Simulation summary

DFT-LDA predicts that monoclinic TeSe₂ (space group No. 5) (remark: doubtful: it relaxed to a cell whose proportions differ from the given one's by over 8%) has a ΔEf of -0.03 eV atom⁻¹.

PET-OMAD-S (machine-learned potential) gives W3CAs (space group Cmcm) (remark: without LO-TO splitting) a top zone-centre optical mode of 856 cm-1.

r2SCAN meta-GGA gives pyrochlore scandium disilicate (space group No. 227) a CBM effective mass of 1.81 m0.

r2SCAN meta-GGA gives triclinic CuGe₂O₅ (space group No. 2) (at the lattice parameters of CdGe₂O₅) a calculated energy band gap of 0.74 eV.

WC predicts that tetragonal silver aluminum sulfide (AgAlS₂) (space group No. 84) (remark: doubtful: it relaxed to a cell whose proportions differ from the given one's by over 8%) has a V/N of 24.4 Å3/atom. In the lab, AgAlS2 (P3m1) shows a volume of 18.14 Å³/atom (diffraction).

HSE06 hybrid DFT predicts that tetragonal CsKH₂Br₄ (space group No. 97) has a V/N of 33.0 Å3/atom.

LAK gives tetragonal LiNbCoAl (space group No. 131) (remark: doubtful: it includes the strain energy of another functional's geometry) a total-energy difference E − E(ordered F4̄3m) of 153.7 meV atom⁻¹.

r²SCAN+D3(BJ) gives orthorhombic HgBrI (space group No. 36) (pressure: 1 GPa) a threshold energy for strong absorption (10 per micrometer) of 2.892 eV, a R(589 nm) of 19.38 %, a 589 nm refractive index of 2.572, an extinction coefficient κ (λ = 589 nm) of 0.001, a 193 nm refractive index of 1.761 and an extinction coefficient κ (λ = 193 nm) of 1.331.

PET-OMat-S (machine-learned potential) gives trigonal ZrNbGaC (space group No. 156) (ordered, space group P3m1, 33% unlike pairs) a ΔEf of -0.67 eV atom⁻¹.

DFT-LDA gives HfZrAg (space group I4mm) (remark: doubtful: it includes the strain energy of another functional's geometry) an energy difference ΔE with respect to the P4/nmm phase of -2.41 meV atom⁻¹.

WC gives antiperovskite Sc₃InN (space group No. 221) (pressure: 1.5 GPa) a V/N of 17.0 Å3/atom. In the lab, Sc3InN (Pm-3m) at ambient pressure shows a volume of 17.60 Å³/atom (diffraction).

DFT (PBEsol) gives hexagonal RbY₂TlSe₄ (space group No. 187) (+1% equibiaxial strain in (112̄0)) a V/N of 29.0 Å3/atom.

PET-OMAD-S (machine-learned potential) predicts that Sc2Ti6AsP3 (space group Amm2) has a ΔEf of -1.11 eV atom⁻¹.

rVV10 gives cubic RhPdIn₂ (space group No. 225) a V/N of 17.9 Å3/atom.

AM05 predicts that hexagonal Cd₂WMoN₄ (space group No. 187) has a ΔEf of -0.37 eV atom⁻¹.

HSE06 hybrid DFT predicts that monoclinic In₄Pd₆SnPb (space group No. 12) (-0.5% equibiaxial strain in (100)) has a calculated energy band gap of 0.00 eV.

DFT (PBEsol) predicts that tetragonal Mn₄FePtNi₄ (space group No. 99) has a bulk modulus B0 of 173 GPa.

r²SCAN-L predicts that cubic CdCu₄In (space group No. 216) has a DOS within ~0.2 eV of EF of 0.402 states/eV per atom.

LAK predicts that tetragonal TaRu (space group No. 123) (pressure: 4 GPa) has a V/N of 16.1 Å3/atom. When TaRu (P4/mmm) at ambient pressure is measured, the volume is 15.37 Å³/atom (diffraction).

r²SCAN+rVV10 predicts that tetragonal Pb₂SnZr₃O₉ (space group No. 123) (remark: doubtful) has a CBM effective mass of 0.28 m0.

HSE06 hybrid DFT predicts that tetragonal Ag₃TlGa₂Se₆ (space group No. 82) has a V/N of 26.5 Å3/atom.

DFT (PBEsol) predicts that cubic Cr₇Ge (space group No. 200) (+2% equibiaxial strain in (111)) has a V/N of 11.7 Å3/atom.

MS2 predicts that tetragonal InSbSe₂ (space group No. 123) has a calculated energy band gap of 0.00 eV.

BEEF-vdW predicts that orthorhombic TaMo₃ (space group No. 71) (remark: doubtful: it includes the strain energy of another functional's geometry) has a ΔEf of -0.12 eV atom⁻¹.

mBEEF gives monoclinic Mo₃ReS₆Te₂ (space group No. 8) (pressure: 6 GPa) a DOS within ~0.4 eV of EF of 0.239 states/eV per atom.

r²SCAN+rVV10 predicts that NiAs-type scandium monotelluride has a bulk modulus B0 of 69 GPa.

PET-MAD-S 1.6 (machine-learned potential) predicts that tetragonal CuIn₃As₂S₂ (space group No. 115) has a bulk modulus B0 of 60 GPa.

DFT (PBEsol) gives monoclinic Cs₂BaPb₂Te₄ (space group No. 12) a V/N of 42.4 Å3/atom.

DFT (PBEsol) gives tetragonal Fe₂PtMnNi₄ (space group No. 123) a magnetic moment per atom of 1.39 μ_B/atom.

DFT (PBEsol) gives SnSSe (space group I212121) a V/N of 29.0 Å3/atom.

DFT-LDA gives tetragonal CaRhC (space group No. 131) (remark: doubtful: it includes the strain energy of another functional's geometry) a ΔEf of 0.01 eV atom⁻¹.

DFT (PBEsol) predicts that monoclinic Ca₄SbBr₅ (space group No. 12) (remark: doubtful) has a ⟨ε∞⟩ of 4.329 and a direction-averaged n(0) of 2.080.